DFT results

Q: What does r²SCAN give for the Ba-Ca-Pd-In compound BaCaPd<sub>4</sub>In<sub>2</sub> (P-6m2, No. 187)?
A: The volume is 23 Å³/atom.

Q: What does r2SCAN+U give for AgCoTeO<sub>6</sub> (Cc, No. 9)?
A: The volume is 12 Å³/atom.

Q: What does r²SCAN give for HfMo2 (I4/mmm)?
A: The volume is 17 Å³/atom.
In experiments on HfMo2 (Fd-3m), the volume is 18.13 Å³/atom (diffraction).

Q: What does r2SCAN+U give for SrMn(SeO<sub>4</sub>)<sub>2</sub> (R-3, No. 148)?
A: The volume is 13 Å³/atom.

Q: What does r²SCAN give for MgPd5Zn6 (Immm)?
A: The volume is 14 Å³/atom.

Task: estimate the r2SCAN+rVV10 result for RbCoTiTe3 (P21/m).
Answer: volume 29 Å³/atom

Task: estimate the r2SCAN+rVV10 result for C<sub>20</sub>H<sub>13</sub>BrO<sub>5</sub> (P-1, No. 2).
Answer: volume 10 Å³/atom

Q: What does r2SCAN+rVV10 give for Na<sub>2</sub>Tl<sub>2</sub>P<sub>2</sub>Se<sub>6</sub> (C2/m, No. 12)?
A: The volume is 28 Å³/atom.

Q: What does r²SCAN give for the Fe-Co-Ga compound FeCo<sub>3</sub>Ga<sub>2</sub> (P4/mmm, No. 123)?
A: The volume is 12 Å³/atom.

Task: estimate the r²SCAN result for PdCm2O4 (Cmce).
Answer: volume 14 Å³/atom

Task: estimate the r²SCAN result for the V-Mn-Co compound V<sub>2</sub>MnCo (P4/mmm, No. 123).
Answer: volume 12 Å³/atom

Q: What does r²SCAN give for Nb<sub>2</sub>S<sub>3</sub> (niobium sulfide) (C2/m, No. 12)?
A: The volume is 18 Å³/atom.

Task: estimate the r²SCAN result for ZrTi<sub>2</sub>Ni<sub>4</sub>Sb<sub>4</sub> (zirconium titanium nickel antimonide) (I-42m, No. 121).
Answer: volume 19 Å³/atom

Task: estimate the r²SCAN result for the Zr-Mn compound Zr<sub>3</sub>Mn (Immm, No. 71).
Answer: volume 21 Å³/atom

Task: estimate the r2SCAN+rVV10 result for Y<sub>3</sub>Se<sub>4</sub> (yttrium selenide) (C2/m, No. 12).
Answer: volume 27 Å³/atom

Q: What does r²SCAN give for Ca<sub>2</sub>Y<sub>3</sub>Si<sub>3</sub>O<sub>13</sub> (P6<sub>3</sub>/m, No. 176)?
A: The volume is 12 Å³/atom.